Calculated properties

formula	symmetry	case	method	remark	result	expt.
ordered Cd₀.₇₅Zn₀.₂₅Se₀.₅Te₀.₅	No. 25	neutral Cd vacancy (site 3 of 3), 32-atom cell, from the pure elements	SevenNet-0+D3(BJ) (machine-learned potential)	-	formation enthalpy 1.54 eV	-
Pd₃ZnO₆	No. 65	In atom occupying a Zn lattice site, 1 in 4	r²SCAN	-	a-axis length 7.111 Å; unit-cell edge length b 9.935 Å; lattice parameter c 3.151 Å; average distance from the dopant site to its 8 nearest neighbors 2.319 Å; ΔV/V (per-atom volumes) 1.483 %	-
CdInSbSe	R3m	(11-20) surface, 6.7 Å film	r²SCAN	-	EA 3.99 eV	-
Mg₂In₆Ga	No. 71	-	DFT-LDA	doubtful: it includes the strain energy of another functional's geometry	excess enthalpy over a mechanical mixture of I4/mmm Mg₈Ga and I4/mmm In₈Ga -51.90 meV/atom	-
TiCo5Al4	P4/mmm	-	MACE-MPA-0 (machine-learned potential)	-	G_VRH 94.80 GPa; E_VRH 241.7 GPa; elastic modulus C11 259.6 GPa; elastic modulus C12 133.5 GPa; elastic modulus C13 137.7 GPa; elastic modulus C33 271.7 GPa	-
Ti2ZnAl3	P63/mmc	(10-10) surface, 8.9 Å film	PET-OMAD-S (machine-learned potential)	-	specific surface energy 1.74 J/m2	-
TiVN	P4/nmm	-	PBEsol+DMFT	-	max. long-lived d moment (PM state) 0.150 μB; largest equal-time local magnetic moment of any d shell 1.853 μB; mass enhancement m*/m 1.252	-
Zr₂VMnGe₂	No. 115	-	PET-OMat-S (machine-learned potential)	-	lowest optical phonon frequency at Γ (imaginary shown as negative) 101.9 cm⁻¹	-
IrAl₆Si₂	No. 157	Ru atom occupying an Ir lattice site, 1 in 6	HSE	-	substitution energy 0.70 eV	-
NbRu3	-	(0001) film, about 9 Å thick, with Cu for the outermost Ru	HSE	-	work function Φ 4.31 eV	-
AgSn₂As₃	No. 9	Al atom occupying a Sn lattice site (site 2 of 2), 1 in 12	TM	doubtful: it includes the strain energy of another functional's geometry	substitution energy -0.37 eV	-
MnP-type PdSn	-	-	r²SCAN+SOC	-	mean density of states in a window of roughly ±0.2 eV centred on EF 0.232 states/eV per atom	-
Sb₂Te₃	No. 164	-	rev-vdW-DF2	-	computed energy band gap 0.16 eV	Sb2Te3 (R-3m): band gap = 0.28 eV
MgZrPd₂	No. 225	(110) facet, 4.6 Å film	r²SCAN+D3(BJ)-ATM	-	work function Φ 3.83 eV	-
MgSc2HfN4	P2/m	neutral Mg vacancy, 32-atom cell, from the pure elements	HSE	doubtful: it includes the strain energy of another functional's geometry	formation enthalpy 7.09 eV	-
Ta₂CrFe₃	No. 166	-	AM05	-	mean density of states in a window of roughly ±0.4 eV centred on EF 1.335 states/eV per atom; spin polarisation near the Fermi level -5.26 %; maximum spin magnetic moment on a single atom 0.240 μB	-
Ti₂Ni₂Al	No. 127	(100) facet, 6.7 Å film	EAM (force field)	-	specific surface energy 1.39 J/m2	-
ordered Cd₀.₂₅Zn₀.₇₅S	No. 160	neutral Zn vacancy (site 1 of 3), 32-atom cell, from the pure elements	r²SCAN	doubtful	formation enthalpy 4.48 eV	-
PbCdSn₂Te₄	No. 12	(010) facet, 6.6 Å film	r²SCAN	-	ionization potential 4.48 eV	-
TlCuHfSe₃	No. 63	-	HSE	-	computed largest energy gap near the Fermi level 1.253 eV; computed HOMO-LUMO energy gap ΔEHL 1.253 eV	-
Cu₄TiTe₄	No. 121	-	HSE	-	computed largest energy gap near the Fermi level 1.619 eV; computed HOMO-LUMO energy gap ΔEHL 1.619 eV	-
ordered GeS₀.₂Se₀.₆Te₀.₂	No. 160	(11-20) facet, 7.9 Å film	HISS	-	ionization potential 5.36 eV	-
Mn₂ZnGa	No. 225	(110) facet, 4.1 Å film	r²SCAN+rVV10	-	magnetization M 2.01 μB/atom	-
InAu₃Sn	No. 59	(100) facet, 7.4 Å film	GGA-PBEsol	-	mean density of states in a window of roughly ±0.2 eV centred on EF 0.428 states/eV per atom	-
ordered Hf₀.₇₅Ti₀.₂₅N	No. 65	neutral N vacancy (next to 5 Hf and 1 Ti), 32-atom cell, from the pure elements	r²SCAN	doubtful	formation enthalpy 3.58 eV	-
Mn₄FePtNi₄	No. 83	-	GGA-PBEsol	-	magnetization M 2.05 μB/atom	-
W2Ir9Pt	P4/mmm	neutral Ir vacancy (site 1 of 4), 48-atom cell	HSE	-	mean density of states in a window of roughly ±0.4 eV centred on EF 0.464 states/eV per atom	-
CrPt₄	No. 12	-	PBEsol+DMFT	-	max. long-lived d moment (PM state) 2.909 μB; largest equal-time local magnetic moment of any d shell 3.339 μB	-
Ni₃Te₂Se₄	No. 12	(110) facet, 3.6 Å film	HSEsol	doubtful: the k-mesh, or the interpolation on it, may be too coarse	mean density of states in a window of roughly ±0.2 eV centred on EF 0.235 states/eV per atom	-
ordered CdGeP₀.₅Sb₁.₅	No. 5	-	r²SCAN	-	bulk modulus K 52 GPa	-
La3B2N4	Immm	-	HSEsol+SOC	-	computed energy band gap 0.00 eV	-
Ruddlesden-Popper Ba2ZrO4	I4/mmm	Ca substituting for Ba, 1 in 10	HSE	-	computed largest energy gap near the Fermi level 4.661 eV; computed HOMO-LUMO energy gap ΔEHL 4.661 eV	-